According to r2SCAN+rVV10, hexagonal Sc2SbTe (P63/mmc) has an E_f of -1.3 eV atom⁻¹.
At the r2SCAN+rVV10 level, rhombohedral silver bismuth diselenide shows an E_f of -0.3 eV atom⁻¹. As measured, AgBiSe2 (P-3m1) has a formation enthalpy of -94.1 kJ/mol, or -0.244 eV/atom (298 K, EMF).
At the r2SCAN+rVV10 level, tetragonal Sn2Ta5Ge (I4/mcm) shows a ρ_calc of 14.06 g/cc, a cohesive energy E_c of 6.68 eV atom⁻¹ and a Fermi-level density of states of 0.444 per eV per atom.
At the DFT (PBEsol) level, Rh7Ag2In8 (I4/mmm) shows a magnetic moment of 0.0 Bohr magnetons per atom.
According to hybrid DFT (HSE06), orthorhombic Cu3LiH4 (Pmn21) has a magnetic moment of 0.0 Bohr magnetons per atom.
According to DFT (r2SCAN), cubic Nb3ScBa4O12 (Im-3m) has a volume of 14 Å^3/atom.
At the r2SCAN+rVV10 level, tetradymite-type Bi2TeSe2 shows a volume of 31 Å^3/atom. Experimentally, it has a volume of 29.43 Å³/atom (diffraction).
At the DFT (r2SCAN) level, the tetragonal Zn2Pt4TiHf(111) surface (P4/mmm) shows a surface energy γ of 2.0 J m⁻².
At the Boltzmann equation in r2SCAN+rVV10 level, monoclinic PtPbSe3 (P21/m) (remark: without scattering by electrons; metallic, and in good metals electrons carry most of the heat; the lattice part leaves out scattering by electrons, so may be too high) shows a κ_L,max/κ_L,min at 300 K (r2SCAN, BTE) of 10.63, a smallest eigenvalue of the κ_L tensor at 300 K (r2SCAN-BTE) of 0.68 W m-1 K-1 and a r2SCAN BTE lattice thermal conductivity at 300 K, averaged over x, y and z of 3.44 W m-1 K-1.
At the r2SCAN+rVV10 level, Ge3SiS8 (P-4m2) shows a shear modulus of elasticity of 20 GPa and an E-modulus of 51 GPa.
At the DFT (r2SCAN) level, rhombohedral Zr5Hf3Ba8O24 (R-3m) shows an E_f of -3.6 eV atom⁻¹.
According to DFT (r2SCAN), the cubic Ti3Mg2O8(210) surface (P4332) has a surface energy γ of 1.1 J m⁻².
At the DFT (r2SCAN) level, tetragonal Sn4Cd3BaP8 (P-4) shows a DOS effective mass of electrons m_de of 0.09 m_0, a m*_DOS,h of 9.01 m_0, a minimum energy separation to the next conduction band for states near the CBM of 0.88 eV, an electron effective mass in the lightest direction of 0.09 m_0, a largest principal value of the conduction-band effective mass tensor of 0.10 m_0 and an energy separation between the CBM and the opposite-spin conduction band edge of 0.00 eV.
At the r2SCAN+DMFT at 600 K with a fixed double counting level, ScCo2In (Fm-3m) (double counting: fixed, bands: r2scan, kelvin: 600) (remark: with mostly assumed scattering) shows a paramagnetic DMFT electronic thermal conductivity at 600 K of 16.9 W m-1 K-1.
According to DFT (PBEsol), the tetragonal Zn2Rb2P2Cl(001) surface (I4/mmm) has a surface energy γ of 0.3 J m⁻².
At the DFT (r2SCAN) level, the orthorhombic Ga2Li(011) surface (Imma) shows a surface energy γ of 0.7 J m⁻².
According to r2SCAN+rVV10, monoclinic BiNaO2 (C2/c) has a ρ_calc of 7.25 g/cc, an energy relative to competing phases of -34 meV/atom and a cohesive energy E_c of 3.87 eV atom⁻¹.
At the a learned potential, on a structure that the potential relaxed and DFT didn't level, Li5ReOs6Rh6 (P3m1) shows a volume after relaxation with a machine-learning interatomic potential instead of DFT of 13.65 Å^3/atom, an E_f (MLIP energy and geometry, not DFT-relaxed) of -0.048 eV atom⁻¹ and a MLIP energy above competing phases (MLIP-relaxed structure, no DFT relaxation) of 44 meV/atom.
According to DFT (r2SCAN), monoclinic TiHf5N5 (C2/m) has a volume of 12 Å^3/atom.
According to r2SCAN+rVV10, cubic Cd8Te7Se (F-43m) has a magnetic moment of 0.0 Bohr magnetons per atom.
At the r2SCAN+rVV10 level, tetragonal BeZnS2 (P-4m2) shows an E_f of -1.1 eV atom⁻¹.
At the DFT (r2SCAN) level, tetragonal YB4 (yttrium tetraboride) (P4/mbm) shows a 300 K resistivity of 8-nm-wide square nanowires calculated with the r²SCAN functional of 33.2 micro-ohm cm.
At the r2SCAN+rVV10 level, rhombohedral Sc4MgTe4Se (R3m) shows a compression modulus of 67 GPa.
According to DFT (r2SCAN), monoclinic WHfRbCsB2O9 (P21) (remark: without LO-TO splitting) has an ω_max(Γ) of 1363 cm^-1.